Ru$_{2}$S$_{3}$Se (P2$_{1}$, #4), (010) face, top layer SeS, then 2 Ru, from the bulk band edges by r2SCAN meta-GGA → ionization energy 5.35 eV
scandium thiophosphate (P$\bar{1}$, #2), (011) face, top layer S, then S, P and Sc, from the bulk band edges by r2SCAN+rVV10 → ionization energy 6.78 eV
Li5TaO5 (C2/m), (010) surface, ending in Li5TaO5 over Li5TaO5, from the bulk band edges by r2SCAN meta-GGA → ionization energy 5.80 eV
BaS$_{3}$Te (Pnma, #62), (011) face, top layer a half-occupied layer of Te, then S, from the bulk band edges by HSE06 hybrid DFT → ionization energy 5.87 eV
CaO$_{2}$Sr (I4$_{1}$/amd, #141), (001) face, top layer O, then SrCa, from the bulk band edges by r2SCAN meta-GGA → ionization energy 4.05 eV
BaNb2O6 (C2221), (001) surface, ending in half a plane of Ba2O2 over 3 O, from the bulk band edges by r2SCAN meta-GGA → ionization energy 5.78 eV
CuMnO$_{6}$Sb (P4$_{2}$nm, #102), (100) face, top layer 3 O, then CuMnSb, pattern: 1 of 2 that end so, from the bulk band edges by r2SCAN+U → ionization energy 7.93 eV
lanthanum dioxymonocyanamide (P$\bar{3}$m1, #164), (01$\bar{1}$1) face, top layer O, then N, from the bulk band edges by HSE06 hybrid DFT → ionization energy 5.93 eV
AsS$_{2}$Sb$_{2}$ (C2/m, #12), (10$\bar{1}$) face, top layer S, then Sb, from the bulk band edges by HSE06 hybrid DFT → ionization energy 5.23 eV
NpP$_{4}$S$_{12}$ (I4$_{1}$/a, #88), (101) face, top layer 2 S, then S and P, from the bulk band edges by r2SCAN meta-GGA → ionization energy 6.81 eV
Cs2Cr(SO4)2·6H2O (P21/c), (10-2) surface, ending in H over O, half a plane of H, half a plane of H, H and O, from the bulk band edges by HSE06 hybrid DFT → ionization energy 4.48 eV
zinc silicate (I$\bar{4}$2m, #121), (100) face, top layer 2 O, then Zn$_{2}$Si, from the bulk band edges by r2SCAN meta-GGA → ionization energy 8.65 eV
CdI2-type zirconium diselenide, (0001) face, top layer Se, then Zr, from the bulk band edges by HSE06 hybrid DFT → ionization energy 6.08 eV; vs experiment: ZrSe2 (P-3m1): ionisation energy = 6.12 eV (single crystal, (001) face, photoemission)
In$_{3}$Rb$_{2}$ (I4/mmm, #139), (101) face, top layer Rb, then In, from the bulk band edges by r2SCAN meta-GGA → ionization energy 2.16 eV
Al$_{4}$CdP$_{4}$Se (R3m, #160), (11$\bar{2}$0) face, top layer Al4CdP4Se, then Al4CdP4Se, from the bulk band edges by r2SCAN meta-GGA → ionization energy 5.74 eV
CoMoTeO<sub>6</sub>(001) surface (P2<sub>1</sub>2<sub>1</sub>2, No. 18), 2 O termination above Mo, from the bulk band edges by r2SCAN+U+rVV10 → ionization energy 7.58 eV